Computed values

Within DFT (PBEsol), Ti$_{2}$W$_{10}$Al$_{3}$Cu (space group Fmm2) (biaxially strained by +1.5% in the (001) plane) is found to have an average volume per atom of 15 Å^3/atom.
Within hybrid DFT (HSE06), B$_{2}$SbAs (space group P$\bar{4}$m2) is found to have an average volume per atom of 16 Å^3/atom.
Ca$_{2}$YO$_{3}$ (space group P$\bar{3}$m1) was studied in HISS, where its average volume per atom equals 14 Å^3/atom.
Within DFT (PBEsol), Ni$_{3}$AgCu$_{2}$Al$_{2}$ (space group R3m) is found to have an average volume per atom of 12 Å^3/atom.
Cs2CrBr6 (space group Fm-3m) (+2% uniaxial strain along [110]) was studied in DFT (r2SCAN), where its average volume per atom equals 34 Å^3/atom.
Within HSEsol, TaMnAl$_{2}$ (space group P4/mmm) (remark: doubtful: it relaxed to a cell whose proportions differ from the given one's by over 8%) is found to have an average volume per atom of 15 Å^3/atom.
NbMo2SiN2 (space group P4mm) was studied in PET-OMat-S (machine-learned potential), where its average volume per atom equals 12 Å^3/atom.
Within DFT (PBEsol), ordered CaAl$_{1.5}$Ga$_{2.5}$ (space group Amm2) is found to have an average volume per atom of 20 Å^3/atom.
BiTiO$_{3}$ (space group R$\bar{3}$c) was studied in DFT (PBEsol), where its average volume per atom equals 12 Å^3/atom.
Within rev-vdW-DF2, CrPt$_{3}$Se$_{8}$ (space group C2/m) is found to have an average volume per atom of 21 Å^3/atom.
Within DFT (PBEsol), Zr$_{3}$TaPt$_{4}$Pd$_{8}$ (space group I4/mmm) is found to have an average volume per atom of 16 Å^3/atom.
Within DFT (PBEsol), FeCoPt$_{2}$ (space group Pmmm) is found to have an average volume per atom of 13 Å^3/atom.
Within DFT (PBEsol), Ca$_{3}$GeO (space group Imma) (under uniaxial strain of +2% in the [100] direction) is found to have an average volume per atom of 21 Å^3/atom. Experiment gives unstrained Ca3GeO (Pm-3m) a volume of 21.14 Å³/atom (diffraction).
Within DFT (PBEsol), Pd$_{2}$Pt$_{7}$AuAg (space group Cm) is found to have an average volume per atom of 15 Å^3/atom.
Within DFT (PBEsol), Zr2NbSb (space group Ama2) is found to have an average volume per atom of 20 Å^3/atom.
Ti$_{4}$AlN$_{3}$ MAX phase was studied in r2SCAN-L, where its average volume per atom equals 11 Å^3/atom. In experiments on it, the volume is 11.33 Å³/atom (diffraction).
Li$_{2}$BaGeSTeSe$_{2}$ (space group Cm) was studied in DFT (r2SCAN), where its average volume per atom equals 27 Å^3/atom.
Within DFT (PBEsol), monoclinic MgZn3SeSTe2 (space group Cm) is found to have an average volume per atom of 25 Å^3/atom.
Within PET-OMat-S (machine-learned potential), CrTa2Se4 (space group C2/m) is found to have an average volume per atom of 20 Å^3/atom.
AuCu$_{2}$GeTe$_{4}$ (space group P1) was studied in DFT (r2SCAN), where its average volume per atom equals 27 Å^3/atom.
Nb$_{2}$MoWSe$_{8}$ (space group Pm) (biaxially strained by +1% in the (001) plane) was studied in rev-vdW-DF2, where its average volume per atom equals 21 Å^3/atom.
La$_{3}$Ni$_{2}$S$_{6}$ (space group I4/mmm) (biaxially strained by +1.2% in the (001) plane) was studied in DFT (PBEsol), where its average volume per atom equals 21 Å^3/atom.
La$_{4}$Ga$_{2}$O (space group I4/mmm) was studied in hybrid DFT (HSE06), where its average volume per atom equals 28 Å^3/atom.
LiFeP (space group P4/nmm) (at 1.5 GPa) was studied in DFT (PBEsol), where its average volume per atom equals 13 Å^3/atom.